Computed values

Nb3C2 (C2/m, monoclinic) by HSE06 => density of states within about 0.2 eV of the Fermi level 0.406 states/eV per atom
La3AuS6 (P-1), -3.6% biaxial strain in the (001) plane by PBEsol => lowest optical phonon at the zone centre (negative if imaginary) 31.74 cm⁻¹
InCl (Cmcm, orthorhombic), +0.75% biaxial strain in the (001) plane by PBEsol => lowest optical phonon at the zone centre (negative if imaginary) 24.37 cm⁻¹
InB3AsBi3 (Amm2, orthorhombic) by PBEsol => computed band gap 0.00 eV
SnSiO4 (P1, triclinic) by vdW-DF-C09 (remark: doubtful: it includes the strain energy of another functional's geometry) => formation energy -1.94 eV/atom
GeSi3 (Pmma, orthorhombic), +2% uniaxial strain along [100] by GFN1-xTB (tight binding) => energy relative to the unstrained cell 3.146 meV/atom, uniaxial stress, positive in tension 2.215 GPa
Mg2AuZn3 (R-3m) by HSE06 => bulk modulus 80 GPa
CaPb2Br5Cl (Cm, monoclinic) by r²SCAN+D3(BJ) (remark: doubtful: it includes the strain energy of another functional's geometry) => formation energy -1.71 eV/atom
WB2 (R-3m, rhombohedral) by vdW-DF-cx => computed band gap 0.00 eV; vs experimental value: WB2 (P63/mmc): band gap 0 eV (metallic, no gap)
Ba2SrCa (Cmmm, orthorhombic) by AM05 => density of states within about 0.2 eV of the Fermi level 0.948 states/eV per atom, Drude plasma energy (mean over directions) 2.621 eV, resistivity times mean free path, ρλ (mean over directions) 28.57 10⁻¹⁶ Ω m²
Pb3CdTe2S2 (Pmmm, orthorhombic) by AM05 => formation energy -0.29 eV/atom
Rb2K2BeAsP (R3m, rhombohedral) by LDA => volume 32.6 Å³/atom
AgCd2GaTe4 (I-42m, tetragonal) by PET-OMat-S (machine-learned potential) => volume 34.0 Å³/atom
Ba2CuSe3 (Immm, orthorhombic) by mBEEF => density of states within about 0.2 eV of the Fermi level 0.121 states/eV per atom
TeO2 (C2, monoclinic), at 1.5 GPa by PBEsol => change in volume -4.118 %
Zr2N2O (I4/mmm, tetragonal) by TM (remark: doubtful) => hole mass (harmonic mean over directions) 0.761 m_e
PtZnAg2 (P4mm, tetragonal) by PBEsol => formation energy -0.19 eV/atom
Ti3S (R-3c, rhombohedral) by rev-vdW-DF2 => formation energy -0.67 eV/atom
In4NAs3 (R3m, rhombohedral), -2.4% biaxial strain in the (0001) plane by PET-OMat-S (machine-learned potential) => energy relative to the unstrained cell 10.37 meV/atom, mean in-plane stress, positive in tension -2.674 GPa
NaAgPtH6 (P312) by r²SCAN+rVV10 => computed band gap 1.74 eV
Ba3Sc4O9 (R-3, rhombohedral) by SCAN+rVV10 => computed band gap 4.06 eV
CsMgZnBO3Br2 (R3, rhombohedral) by mBEEF => formation energy -2.28 eV/atom
SrMgPtGe2 (I-4m2) by r2SCAN => resistivity from phonons at 300 K (in the basal plane) 17.79 μΩ cm, resistivity from phonons at 300 K (along c) 24.11 μΩ cm, electron-phonon coupling constant λ 0.286, electrons' mean free path at 300 K 10.67 nm
Sr4Te3 (R-3m, rhombohedral), at 1.5 GPa by PET-OMat-S+D3(BJ) (machine-learned potential) (remark: without LO-TO splitting) => highest zone-center phonon frequency 157 cm-1
9R-ZnS by r²SCAN+D3(BJ)-ATM => lowest optical phonon at the zone centre (negative if imaginary) 65.39 cm⁻¹, mean electronic relative permittivity 5.402, long-wavelength refractive index (mean over directions) 2.324, birefringence (extraordinary less ordinary index) 0.016; vs experimental value: ZnS (ZnS type): electronic permittivity 5.07; ZnS (phase not stated): refractive index 2.356 (Ag-activated); ZnS (wurtzite, P63mc): size of the birefringence 0.02
KRbGa2F6 (P1, triclinic) by PBEsol => transverse speed of sound in a polycrystal 1.667 km/s, elastic Debye temperature 210.2 K
NbRhGe (F-43m, cubic) by LDA => bulk modulus 202 GPa
In2PAs (P3m1, trigonal) by AM05 (remark: doubtful: the gap is so narrow that the bands may be crossed or inverted) => computed band gap 0.11 eV
HfSi2C3 (Pmm2, orthorhombic) by HSE06 => computed smallest direct gap 1.946 eV
RbScTe2 (R-3m, rhombohedral) by PET-MAD-S 1.6 (machine-learned potential) (remark: without LO-TO splitting) => highest zone-center phonon frequency 244 cm-1
CdBe3S3Se (Pmm2), -3% uniaxial strain along [100] by TASK => computed band gap 3.65 eV
CaGaAlSe2S2 (P2_1, monoclinic), -1.6% biaxial strain in the (010) plane by PBEsol => volume 23.4 Å³/atom